{"formula": "Ti4SiN3", "sg": "P63/mmc", "xc": "PET-OMat-S (machine-learned potential)", "heat of formation [eV/atom]": -1.5}
{"formula": "MnFeCo6", "sg": "Fm-3m", "case": "constrained to the MnFePd6 lattice", "xc": "GGA-PBE", "DOS within ~0.2 eV of E_F [states/eV per atom]": 1.489, "degree of spin polarisation around E_F [%]": -75.81, "largest local magnetic moment (spin contribution) [μ_B]": 3.559}
{"formula": "orthorhombic perovskite BaTiO3", "xc": "r²SCAN", "remark": "doubtful: it includes the strain energy of another functional's geometry", "energy relative to the R3m phase [meV atom⁻¹]": 0.47}
{"formula": "ordered Hf0.5Zr0.5O2", "sg": "Cmmm", "xc": "GGA-PBE", "remark": "doubtful: it includes the strain energy of another functional's geometry", "heat of formation [eV/atom]": -3.5}
{"formula": "GaAl2P3", "sg": "P3m1", "case": "on the lattice of GaAl2As3", "xc": "SevenNet-0+D3(BJ) (machine-learned potential)", "lowest q = 0 optical phonon frequency ν_opt (minus sign if imaginary) [cm-1]": 91.63}
{"formula": "TaMo3S8", "sg": "Imm2", "case": "+1% uniaxial deformation along [010]", "xc": "PBE+D3(BJ)", "distance from Mo to its farthest first-shell neighbor [Å]": 2.412, "average Poisson strain [%]": -0.033}
{"formula": "SnSeTe", "case": "ultrathin sheet, +3.6% equibiaxial in-plane strain", "xc": "r²SCAN", "remark": "doubtful", "EA [eV]": 5.3}
{"formula": "ilmenite KSbO3", "case": "[0001]–[11-20] shear strain: +4.5%", "xc": "LDA", "computed minimum vertical band gap [eV]": 2.596}
{"formula": "Ta3Si3C5", "sg": "Cm", "case": "under biaxial strain of +3% in the (001) plane, other dimensions fixed", "xc": "PW91", "DOS within ~0.4 eV of E_F [states/eV per atom]": 0.221}
{"formula": "rock-salt BaS", "sg": "Fm-3m", "observed": "volume 32.58 Å³/atom (diffraction)", "xc": "r²SCAN", "volume per atom [A^3/atom]": 33}
{"formula": "Cs2Cu2TiSe4", "sg": "P42/mcm", "case": "P = 2 GPa", "xc": "GGA-PBEsol", "m_e* [mₑ]": 0.71}
{"formula": "SrC2N2S2", "sg": "C2/c", "case": "-1.6% uniaxial deformation along [010]", "xc": "GGA-PBE", "computed electronic band gap [eV]": 3.7}
{"formula": "B2 CoTi", "observed": "Debye temperature 400 K (from elastic constants, quoted from Siethoff)", "xc": "r²SCAN+rVV10", "Debye temperature from elastic constants [K]": 516.5}
{"formula": "Ni2CuAl2", "sg": "I4/mmm", "xc": "GGA-PBEsol", "remark": "doubtful", "DOS within ~0.2 eV of E_F [states/eV per atom]": 0.413}
{"formula": "Hf2ZrS6", "case": "ultrathin sheet", "xc": "HSEsol", "computed minimum vertical band gap [eV]": 2.006}
{"formula": "HfZr2TiO8", "sg": "C222", "xc": "GGA-PBEsol", "lowest q = 0 optical phonon frequency ν_opt (minus sign if imaginary) [cm-1]": 91.93}
{"formula": "ordered PbZr0.5Hf0.5O3", "sg": "P4/mmm", "xc": "LDA", "volume per atom [A^3/atom]": 14}
{"formula": "VNbO4", "sg": "Cmmm", "xc": "GGA-PBEsol", "volume per atom [A^3/atom]": 11}
{"formula": "cubic antiperovskite Ba3NAs", "xc": "r²SCAN", "remark": "without LO-TO splitting", "ω_max(Γ) [cm-1]": 117}
{"formula": "SnSi5C6", "sg": "R3", "case": "-1.5% uniaxial strain along [1-100]", "xc": "GGA-PBE", "volume per atom [A^3/atom]": 11}
{"formula": "CaCdAsCl", "sg": "P-6m2", "xc": "SCAN", "volume per atom [A^3/atom]": 28}
{"formula": "NbWCN", "sg": "Pmm2", "case": "-4.5% biaxial strain in the (010) plane", "xc": "GGA-PBEsol", "remark": "without LO-TO splitting", "ω_max(Γ) [cm-1]": 744}
{"formula": "Pt3NiAl4", "sg": "R3", "case": "ε_biax = -1.2% in the (0001) plane", "xc": "GGA-PBEsol", "strain energy per atom [meV atom⁻¹]": 4.124, "average in-plane stress (σ_xx + σ_yy)/2 (tensile > 0) [GPa]": -3.965}
{"formula": "EuZnAl", "sg": "Pnma", "xc": "PBE+U", "volume per atom [A^3/atom]": 24}
{"formula": "LiSbSe2", "sg": "R-3m", "xc": "HSE06@PBE", "computed electronic band gap [eV]": 1.0}
{"formula": "CuCd2ZnO4", "sg": "Pm", "xc": "PBE+D4", "DOS within ~0.2 eV of E_F [states/eV per atom]": 0.424, "degree of spin polarisation around E_F [%]": -88.34, "largest local magnetic moment (spin contribution) [μ_B]": 0.586}
{"formula": "TaWSi2C4", "sg": "P3m1", "case": "ε_biax = -0.8% in the (0001) plane", "xc": "r²SCAN", "DOS within ~0.2 eV of E_F [states/eV per atom]": 0.360, "strain energy per atom [meV atom⁻¹]": 2.088, "average in-plane stress (σ_xx + σ_yy)/2 (tensile > 0) [GPa]": -3.476}
{"formula": "CsSi", "sg": "I41/acd", "observed": "CsSi (P-43n): volume 38.53 Å³/atom (293 K, diffraction)", "xc": "GGA-PBEsol", "volume per atom [A^3/atom]": 36}
{"formula": "Au2Cu2In3Sn", "sg": "Pmm2", "case": "ε_biax = -0.5% in the (001) plane", "xc": "GGA-PBE", "lattice constant a [Å]": 3.698, "lattice constant b [Å]": 4.193, "lattice parameter c [Å]": 10.42, "ρ_calc [g/cm³]": 10.12, "average nearest-neighbor distance ⟨d_NN⟩ [Å]": 2.747, "shortest bond length from Cu to its first coordination sphere [Å]": 2.570}
{"formula": "cubic CsSnBr3", "case": "ε_biax = -1% in the (110) plane", "xc": "GLLB-SC", "orientationally averaged effective hole mass (harmonic average) [mₑ]": 0.078}
{"formula": "MgSnSiO5", "sg": "Amm2", "case": "+2.4% uniaxial deformation along [001]", "xc": "r²SCAN", "remark": "doubtful", "orientationally averaged effective hole mass (harmonic average) [mₑ]": 2.840}
{"formula": "ordered NiGe0.25Si0.75", "sg": "Pm", "xc": "PET-OMat-S (machine-learned potential)", "compression modulus [GPa]": 156}